[PBEsol+D3] SbS (space group P-3m1), -0.5% biaxial strain in the (0001) plane (remark: doubtful: it relaxed to a cell whose proportions differ from the given one's by over 8%): computed band gap = 0.0 eV
[HSE06] molybdic anhydride-II, uniaxially strained by +3% along [100], zero transverse strain: computed band gap = 3.8 eV; vs measured: unstrained MoO3 (orthorhombic layer structure, Pbnm, Pnma): band gap = 3.05 eV (298 K)
[PBEsol] Al3Cu3ScZr2 (space group Amm2): computed band gap = 0.0 eV
[HSE06+D3] C2N4O4S3 (space group C2/c), under 3 GPa: computed band gap = 2.5 eV
[PBEsol] BaLi2Nb2O7 (space group I4/mmm): computed band gap = 1.6 eV
[LDA] C3Mo4Ta2 (space group C2/m), -2.4% biaxial strain parallel to (001): computed band gap = 0.0 eV
[HSE06] As3Be2PPbSn (space group P1): computed band gap = 0.6 eV
[HSE06] Pd3SSe4Te (space group P3m1): computed band gap = 0.0 eV
[Hartree-Fock] Hg4PbS3Se2 (space group Imm2) (remark: doubtful): computed band gap = 5.9 eV
[optB86b-vdW] CSe2 (carbon diselenide) (space group P42/mnm): computed band gap = 2.0 eV
[GFN1-xTB (tight binding)] WSeS (tungsten sulfide selenide) (space group C2/m), ordered C2/m structure with 65% unlike-atom pairs (remark: doubtful: it relaxed to a cell whose proportions differ from the given one's by over 8%): computed band gap = 1.5 eV; vs measured: WSeS (P3m1): optical gap = 1.84 eV (film, 1 layer, photoluminescence band centre)
[GW (G0W0 from r2SCAN)] CuAgZnBr4 (space group P1), P1 order with 50% unlike pairs: computed band gap = 2.8 eV
[LDA] Al5Cu3Pt2 (space group P4/mmm), uniaxial strain ε = +1.2% along [110]: computed band gap = 0.0 eV
[HSE06] O6Sc3Y (space group R-3): computed band gap = 5.9 eV
[MS2] GeSn (space group F-43m): computed band gap = 0.0 eV
[HSEsol] SnMoS2Se2 (space group P-3m1): computed band gap = 0.0 eV